DFT results

Crystal  Symmetry  Case  Method  Remark  Result  measured
Cs3Ag2Cl3Br2  I4/mmm  (100) surface, 7.7 Å film  PBEsol  -  calculated Eg (direct) 2.594 eV  -
F5 In1 Ti1  Imm2, no. 44  (010) facet, film thickness 4.5 Å  r2SCAN  -  calculated Eg (direct) 3.326 eV  -
In1 O8 V2 Y1  I-4m2, no. 119  (100) facet, film thickness 7.0 Å  r2SCAN  -  calculated Eg (direct) 3.108 eV  -
Cd1 Pb3 Se1 Te3  Cm, no. 8  (010) facet, film thickness 4.4 Å  HSE06  -  calculated Eg (direct) 2.328 eV  -
ordered Sr0.5Ca0.5O2  C2/m, no. 12  -  HISS  -  calculated Eg (direct) 5.559 eV; mh* (harmonic average over directions) 1.282 mₑ  -
Au1 Cs1 P1 Rb1  Ama2, no. 40  (010) facet, film thickness 19.0 Å  HSE06  doubtful: the gap is so narrow that the bands may be crossed or inverted  calculated Eg (direct) 0.112 eV  -
N6 O1 P4  Pnnm, no. 58  -  HSE06  -  calculated Eg (direct) 6.360 eV  -
Lu2Te3 (lutetium(III) telluride)  Fddd, no. 70  (001) facet, film thickness 18.9 Å  HSE06  -  calculated Eg (direct) 1.561 eV  -
Cs2 Pd1 Te2  Immm, no. 71  -  HISS  -  calculated Eg (direct) 2.271 eV; mh* (harmonic average over directions) 0.625 mₑ  -
MgCN2  Pnma  (010) surface, 4.9 Å film  HSE06  -  calculated Eg (direct) 4.320 eV  -
Fr1 Na2 S4 Sb1  I-42m, no. 121  (100) facet, film thickness 3.7 Å  HSE06  -  calculated Eg (direct) 3.223 eV  -
Ba2PI  R-3m  (11-20) surface, 7.0 Å film  HSE06  -  calculated Eg (direct) 1.301 eV  -
GeO (germanium(II) oxide)  Pca21, no. 29  ultrathin sheet, 2-layer  LDA  -  calculated Eg (direct) 2.272 eV  -
Mg1 O3 Zn2  Pmn21, no. 31  (100) facet, film thickness 9.7 Å  LDA  -  calculated Eg (direct) 1.620 eV  Mg1 O3 Zn2 (alloy, P63mc): band gap 3.99 eV (film, optical transmission)
RbSbF3Br  P-1  (010) surface, 6.8 Å film  HSE06  -  calculated Eg (direct) 5.128 eV  -
Hf1 Mg2 O4  C2/m, no. 12  -  HISS+SOC  -  calculated Eg (direct) 6.343 eV  -
ordered GeSe0.5Te0.5  Pmc21, no. 26  -  HSE12  -  calculated Eg (direct) 1.361 eV  -
Br2 H1 K1  P63/mmc, no. 194  -  vdW-DF-cx  -  calculated Eg (direct) 4.981 eV  -
Ba2 Hf1 Se4  I4/mmm, no. 139  (100) facet, film thickness 7.7 Å  HISS  -  calculated Eg (direct) 2.142 eV  -
orthorhombic CsMnO4  Pnma  (001) surface, 4.0 Å film  SG4  -  calculated Eg (direct) 2.429 eV  -
As3 Bi1 S6  P21/m, no. 11  ultrathin sheet, 2-layer  HSE06+D3  -  calculated Eg (direct) 1.539 eV  -
anticotunnite lithium sulphide  -  (010) facet, film thickness 5.6 Å  HSE06  -  calculated Eg (direct) 4.011 eV  -
Ag6TeO6 (silver orthotellurate)  R-3, no. 148  -  r2SCAN  -  calculated Eg (direct) 0.997 eV  -
Ag1 Cu1 In2 Se4  I-42m, no. 121  (100) facet, film thickness 11.8 Å  HSEsol  -  calculated Eg (direct) 0.974 eV  Ag1 Cu1 In2 Se4 (alloy, I-42d): band gap 1.09 eV (film, 300 K, optical transmission)
Cd2 Pb1 Se3  C2/c, no. 15  -  HSE06  -  calculated Eg (direct) 1.394 eV  -
Cd1 Hg2 S1 Se2  Cmc21, no. 36  (100) facet, film thickness 19.2 Å  BLYP  -  calculated Eg (direct) 0.424 eV  -
ScGaN2  C2/m  (010) surface, 4.6 Å film  HSE06  doubtful: the cell's symmetry or starting geometry may have kept it from a lower structure  calculated Eg (direct) 0.596 eV  -
Ca1 La2 O6 Zr1  R-3, no. 148  (11-20) facet, film thickness 11.9 Å  r2SCAN+D3(BJ)-ATM+SOC  -  calculated Eg (direct) 4.065 eV  -
KNa2Sb  -  (110) film, about 8 Å thick  HISS+SOC  -  calculated Eg (direct) 0.688 eV  -
Lu1 O2 Rb1  P63/mmc, no. 194  (11-20) facet, film thickness 8.5 Å  vdW-DF-C09  -  calculated Eg (direct) 1.902 eV  -
Ca2AsH  P4/nmm  (001) surface, 8.1 Å film  r2SCAN  -  calculated Eg (direct) 1.851 eV  -
Ba2 Sn1 Zn1  P21/m, no. 11  (010) facet, film thickness 14.4 Å  HSE06  doubtful: the gap is so narrow that the bands may be crossed or inverted  calculated Eg (direct) 0.133 eV  -